Computed values

According to WC, Cr4SnS8 (space group F-43m) (spins up-up-down-down) has a net magnetization of 0.00 μB/atom.

According to PBEsol+SOC, cubic PuBi (plutonium bismuthide) (space group Fm-3m) has a net magnetization of 2.38 μB/atom.

According to DFT (r2SCAN), cubic Mn4Co8ZnIn3 (space group Pm-3m) (-0.5% biaxial strain in the (110) plane) has a net magnetization of 1.43 μB/atom.

According to PBEsol+SOC, double perovskite Ba2MoNiO6 (space group Fm-3m) (remark: not the ground state) has a net magnetization of 0.20 μB/atom.

At the hybrid DFT (HSE06) level, cubic Ti3SnO (space group Pm-3m) shows a net magnetization of 0.84 μB/atom.

According to DFT (LDA), tetragonal CrPd4Au3 (space group I4/mmm) (spins ferromagnetic) has a net magnetization of 0.43 μB/atom.

At the DFT (PBEsol) level, orthorhombic FeNi5 (space group Pmmm) (+1.12% shear strain between [001] and [010]) shows a net magnetization of 0.95 μB/atom.

According to DFT (r2SCAN), cubic MnPtPdZn (space group F-43m) (at 4 GPa) has a net magnetization of 1.11 μB/atom.

According to revTPSS, tetragonal ZrMnRh2 (space group P4/mmm) has a net magnetization of 0.00 μB/atom.

At the WC level, cubic MoTlF6 (space group Fm-3m) shows a net magnetization of 0.12 μB/atom.

According to DFT (r2SCAN), RuCo4Ni3 (space group Pmmm) has a net magnetization of 1.37 μB/atom.

According to DFT (r2SCAN), trigonal BaSrFe4O8 (space group P-31m) (remark: not the ground state) has a net magnetization of 1.43 μB/atom.

According to PBEsol+SOC, tetragonal HfPdMn (space group I4mm) (remark: not the ground state) has a net magnetization of 1.11 μB/atom.

According to DFT (r2SCAN), infinite-layer LaNiO2 (+1.6% uniaxial strain along [001]) has a net magnetization of 0.23 μB/atom.

At the r2SCANh level, beta-nickelous oxalate shows a net magnetization of 0.00 μB/atom.

At the PBEsol+SOC level, Ce2Co2TiGeH2 (space group P4mm) shows a net magnetization of 0.06 μB/atom.

According to hybrid DFT (HSE06), tetragonal Gd2AgZn (space group P4/mmm) (-1% biaxial strain in the (001) plane) has a net magnetization of 3.83 μB/atom.

At the hybrid DFT (HSE06) level, monoclinic Na2ScCrO4 (space group P2/m) shows a net magnetization of 0.38 μB/atom.

At the DFT (r2SCAN) level, monoclinic Na2ScTiO4 (space group P2/m) (on the lattice of Na2ScCrO4) shows a net magnetization of 0.12 μB/atom.

According to DFT (r2SCAN), tetragonal Mn5Ga2Si (space group I4/mmm) has a net magnetization of 0.00 μB/atom.

According to hybrid DFT (HSE06), wolframite-type nickel(II) molybdate (+0.8% uniaxial strain along [010]) has a net magnetization of 0.33 μB/atom.

According to sX-LDA, monoclinic CaVO2 (space group C2/m) has a net magnetization of 0.00 μB/atom.

According to hybrid DFT (HSE06), Zn4NiMnGa2 (space group P4/mmm) (remark: not the ground state) has a net magnetization of 0.57 μB/atom.

At the DFT (LDA) level, Ni3In (space group P63/mmc) shows a net magnetization of 0.00 μB/atom.

According to rVV10, tetragonal CoPd3Ni4 (space group I4/mmm) has a net magnetization of 0.71 μB/atom.

According to r2SCAN+rVV10, tetragonal Ag2FeCuP2O8 (space group P-4) (+1.5% uniaxial strain along [001]) has a net magnetization of 0.36 μB/atom.

At the DFT (LDA) level, FePtAl (space group P63/mmc) shows a net magnetization of 0.85 μB/atom.

According to DFT (r2SCAN), triclinic CuCoBr2I2 (space group P1) has a net magnetization of 0.00 μB/atom.

According to DFT (r2SCAN), orthorhombic Zr2CrMnCo2 (space group Cmcm) (+3% biaxial strain in the (100) plane) (remark: doubtful: it relaxed to a cell whose proportions differ from the given one's by over 8%) has a net magnetization of 1.16 μB/atom.

At the r2SCAN+D3(BJ) level, trigonal VMo3S7Te (space group P3m1) shows a net magnetization of 0.08 μB/atom.

Experiment gives Fe0.5Ni0.5 (alloy, Fm-3m) a saturation moment per atom of 1.69 μB (experimental value quoted from Swartzendruber et al.). According to MS-B86bl, tetragonal NiFe (space group P42/mmc) (started as Pmmm) has a net magnetization of 1.73 μB/atom.

At the DFT (PBEsol) level, tetragonal Mn5Ga2Ge (space group I-4m2) (-1% biaxial strain in the (001) plane) (remark: not the ground state) shows a net magnetization of 0.00 μB/atom.